First-principles data

r²SCAN gives orthorhombic Co2FeMn3As3 in Amm2, orthorhombic an average volume per atom of 13.2 A^3/atom.
r²SCAN gives monoclinic Cu2Se3S in P21, monoclinic an average volume per atom of 18.4 A^3/atom.
GGA-PBE gives SiO2 in I-43m an average volume per atom of 19.3 A^3/atom. In experiments on SiO2 (P3221), the volume is 12.56 Å³/atom (298 K, diffraction).
r²SCAN predicts that rhombohedral Zn3CdCa2 in R-3m, rhombohedral has an average volume per atom of 21.0 A^3/atom.
r²SCAN predicts that monoclinic AgYB4S8 in C2, monoclinic has an average volume per atom of 17.3 A^3/atom.
r²SCAN gives monoclinic VScAg2S4 in C2/m, monoclinic an average volume per atom of 21.2 A^3/atom.
r²SCAN gives cubic GaMg3Yb4 in Im-3m, cubic an average volume per atom of 26.6 A^3/atom.
r²SCAN gives cubic ZnMn in Fd-3m, cubic an average volume per atom of 13.9 A^3/atom. In the lab, ZnMn (Pm-3m) shows a volume of 14.47 Å³/atom (diffraction).
r²SCAN predicts that tetragonal MnRu2Ge in P4/mmm, tetragonal has an average volume per atom of 13.3 A^3/atom.
r²SCAN predicts that tetragonal Eu2H2ICl in P4mm, tetragonal has an average volume per atom of 22.1 A^3/atom.
GGA-PBE predicts that rhombohedral PtBaF6 in R-3, rhombohedral has an average volume per atom of 15.3 A^3/atom.
r²SCAN gives Ni2BeP in Fm-3m an average volume per atom of 9.6 A^3/atom.
r2SCAN+rVV10 predicts that trigonal CuLiO2 in P3m1, trigonal has an average volume per atom of 9.2 A^3/atom.
r²SCAN gives KNbMoO6 in Pm an average volume per atom of 13.1 A^3/atom.
r2SCAN+U gives tetragonal V2O5 in I41, tetragonal an average volume per atom of 23.4 A^3/atom. Measurements on V2O5 (Pmmn) find a volume of 12.91 Å³/atom (diffraction).
r²SCAN gives rhombohedral Zn2Rh5Er3 in R-3m, rhombohedral an average volume per atom of 16.7 A^3/atom.